U₂Rh₂In [P4/mbm, No. 127]
functional: PBEsol
mean atomic volume: 19.8 Å3/atom

MnCo10Ni [Pmm2]
functional: MEAM (force field)
mean atomic volume: 11.1 Å3/atom

rutile-type silicon dioxide
functional: non-SCC DFTB (tight binding)
mean atomic volume: 7.5 Å3/atom
lab value: volume 7.77 Å³/atom (diffraction)

ordered In₀.₅Al₀.₅S [I4/mcm, No. 140]
functional: r2SCAN
mean atomic volume: 22.8 Å3/atom